How well do first-principles methods describe C16H8Br2N2O2 (P21/c)?

Volume. Experiment gives 11.51 Å³/atom (298 K, diffraction). Calculations give 11.12 Å³/atom with r2SCAN+D3(BJ), 11.8 Å³/atom with MACE-MPA-0+D3(BJ) (machine-learned potential), 11.55 Å³/atom with HSE06+D3, 11.09 Å³/atom with rVV10 and 10.85 Å³/atom with r2SCAN+rVV10.

Highest zone-center phonon (calculated without LO-TO splitting). Experiment gives 3283 cm⁻¹ (powder, infrared absorption in KBr). Calculations give 3313 cm⁻¹ with rVV10, 3182 cm⁻¹ with MACE-MPA-0+D3(BJ) (machine-learned potential), 3446 cm⁻¹ with r2SCAN+D3(BJ) and 3509 cm⁻¹ with HSE06+D3.